Crystal & Space group & System & experiment & Method & Remark & Energy of formation [eV per atom] \\
\hline
Cu$_2$Al$_3$ & R$\bar{3}$m & - & - & DFT (PBEsol) & doubtful: it includes the strain energy of another functional's geometry & -0.1 \\
Mo6C5 & C2/m & - & - & MACE-MPA-0 (machine-learned potential) & - & 0.0 \\
orthorhombic indium monosulfide & Pnnm & - & formation enthalpy -33 kcal/mol (298 K) & DFT-LDA & - & -0.7 \\
Ca6As2Cl3Br3 & P-4m2 & - & - & SevenNet-l3i5 (machine-learned potential) & - & -1.9 \\
anatase hafnium oxide & - & - & HfO2 (phase not stated): formation enthalpy -271 kcal/mol (298 K) & PW91 & doubtful: it includes the strain energy of another functional's geometry & -3.7 \\
Pt$_3$CoSi$_4$ & Cm & - & - & DFT (PBEsol) & - & -0.7 \\
CsKBr$_2$ & R$\bar{3}$m & - & - & PW91 & doubtful: it includes the strain energy of another functional's geometry & -1.9 \\
WMoS$_4$ & Cm & - & - & DFT-LDA & - & -1.2 \\
Ga$_3$Sb$_2$P & Imm2 & - & - & r2SCAN+D3(BJ) & - & -0.3 \\
CdTe (cadmium telluride) & - & - & formation enthalpy -22.1 kcal/mol (zincblende) & SevenNet-l3i5+D3(BJ) (machine-learned potential) & - & -0.4 \\
K$_2$PO$_3$F (potassium monofluorophosphate) & Pnma & - & - & r2SCAN meta-GGA & - & -2.6 \\
α-germanium selenide & Pnma & - & formation enthalpy -50.3 kJ/mol (298.15 K) & PET-MAD-S 1.6 (machine-learned potential) & doubtful: it includes the strain energy of another functional's geometry & -0.2 \\
ZrSeTe & P3m1 & 2D slab, layer count 1 & - & optB88-vdW & doubtful: it includes the strain energy of another functional's geometry & -1.1 \\
BaGe$_3$ & P6$_3$/mmc & - & - & r2SCAN meta-GGA & doubtful: it includes the strain energy of another functional's geometry & -0.3 \\
Sn$_2$Ge$_3$ & C2/m & - & - & DFT (PBEsol) & doubtful: it includes the strain energy of another functional's geometry & 0.0 \\
orthorhombic platinum silicide & - & - & formation enthalpy -120 kJ/mol (298.15 K) & optB88-vdW & doubtful: it includes the strain energy of another functional's geometry & -0.6 \\
HfZr$_4$TiN$_6$ & Cm & - & - & PET-MAD-S 1.6 (machine-learned potential) & - & -1.9 \\
Ru$_3$Pt & Imm2 & - & - & DFT (PBEsol) & - & 0.1 \\
ZrGeSi$_4$N$_8$ & F$\bar{4}$3m & - & - & DFT (PBEsol) & - & -1.0 \\
Ni$_2$Cu$_3$Au$_3$ & P2/m & - & - & PET-OMat-S (machine-learned potential) & - & 0.0 \\
NaInTe$_2$ & I4/mcm & - & - & r2SCAN meta-GGA & doubtful: it includes the strain energy of another functional's geometry & -0.7 \\
WC-type niobium nitride & P$\bar{6}$m2 & - & NbN (phase not stated): formation enthalpy -56.2 kcal/mol (298 K) & DFT (PBE) & - & -1.2 \\
Ga$_5$As$_4$Sb & R3m & - & - & DFT (PBE) & - & -0.3 \\
In$_9$Ga$_3$Se$_9$Te$_2$S & P31m & - & - & PBE+D3(BJ) & - & -0.4 \\